Calculated properties

rock-salt potassium chloride (Fm-3m) by PBE+D3 → unit cell dimension a 6.264 Å [experimental value: a = 6.29 Å (face-centered cubic, powder)]
wolframite-type MnMoO4 (P2/c) by r2SCAN+D4, with HSE06's ε∞ → total (electronic + ionic) dielectric constant 18 [experimental value: MnMoO4 (C2/m): static permittivity 8.5 (ceramic, microwave frequency)]
orthorhombic BaHo2ZnO5 (Pnma) by r2SCAN+D3 (remark: of the electrons alone, at long wavelengths) → real part of the refractive index 2.05, birefringence 0.0201
fluorite cadmium fluoride (Fm-3m) by HSE06+D3 → E_form -2.3 eV/atom [experimental value: formation enthalpy -164.9 kcal/mol (298 K)]
Co3Al2Si3O12 (Ia-3d) by LDA → m_spin(Co) 2.49 μB
monoclinic MnWO4 (manganese tungstate) (P2/c) by rVV10 → unit cell dimension a 4.771 Å, b-axis lattice constant 5.792 Å, c-axis length 5.044 Å, crystallographic angle β 90.97 ° [experimental value: a = 4.823, b = 5.753, c = 4.992 Å (monoclinic wolframite, 1.5 K, diffraction, on the paper's own axes)]
Ti3GeC2 MAX phase by HSE06 → unit cell dimension a 3.071 Å, c-axis length 17.779 Å [experimental value: a = 3.07, c = 17.76 Å]
rock-salt RbBr (Fm-3m) by HSE06 → Debye temperature θD 137 K [experimental value: Debye temperature 130 K (298 K, from elastic constants)]
orthorhombic CePt (Cmcm) by rVV10 → m_spin(Ce) 0.65 μB
γ-cesium lead iodide (Pnma) by AM05 → unit cell dimension a 9.005 Å, b-axis lattice constant 12.515 Å, c-axis length 8.643 Å [experimental value: a = 8.864, b = 12.484, c = 8.578 Å (295 K, diffraction, on the paper's own axes)]
orthorhombic ZrPd (Cmcm) by rVV10 → E_form -0.6 eV/atom [experimental value: ZrPd (Cm): formation enthalpy -122.6 kJ/mol (high-temperature mixing calorimetry at 1400 K)]
TiP-type molybdenum monocarbide by BLYP → elastic stiffness constant C33 438 GPa, elastic stiffness constant C44 118 GPa, elastic stiffness constant C66 162 GPa
alpha-molybdenum disilicide (I4/mmm) by r2SCAN+rVV10 → E_form -0.5 eV/atom [experimental value: formation enthalpy -137.1 kJ/mol (298 K, combustion calorimetry)]
NaCl-type sodium iodide by PBE+D3 → highest Γ phonon frequency (with NAC) 179 cm-1, ωLO(Γ) 179 cm-1 [experimental value: zone-centre LO phonon 176 cm⁻¹ (NaCl type)]
cubic YbAl2 (ytterbium dialuminide) (Fd-3m) by vdW-DF-cx → V/N 20 A^3/atom
hexagonal TbB2 (terbium diboride) (P6/mmm) by vdW-DF-cx → unit cell dimension a 3.290 Å, c-axis length 3.880 Å [experimental value: a = 3.29, c = 3.878 Å (AlB2 type)]
A-type cerium(III) oxide by r²SCAN → unit cell dimension a 3.872 Å, c-axis length 6.066 Å [experimental value: a = 3.884, c = 6.046 Å (trigonal A-type sesquioxide, 2 K, neutron powder diffraction)]
goslarite (ZnSO4·7H2O) by LAK → unit cell dimension a 6.726 Å, b-axis lattice constant 11.793 Å, c-axis length 11.944 Å
triclinic KAg2SbS3 (P-1) by rVV10 → unit cell dimension a 6.832 Å, b-axis lattice constant 9.480 Å, c-axis length 10.934 Å, unit-cell parameter α 90.46 °, crystallographic angle β 93.38 °, lattice angle γ 90.64 °
monoclinic ZrS3 (zirconium trisulfide) (P2_1/m) by r2SCAN+D3 → unit cell dimension a 5.138 Å, b-axis lattice constant 3.633 Å, c-axis length 8.993 Å, crystallographic angle β 97.27 ° [experimental value: a = 5.134, b = 3.636, c = 9.003 Å (powder XRD, on the paper's own axes)]
cubic Pd2ZrGa (Fm-3m) by OFR2 → V/N 16 A^3/atom
skutterudite PrRu4P12 by r2SCAN+rVV10 (remark: 4f moments left out) → magnetization M 0.0 Bohr magnetons per atom
L21-Ni2TiAl by revTPSS → m_spin(Ni) 0.00 μB
orthorhombic CsTmZnTe3 (Cmcm) by PBE → E_form -1.1 eV/atom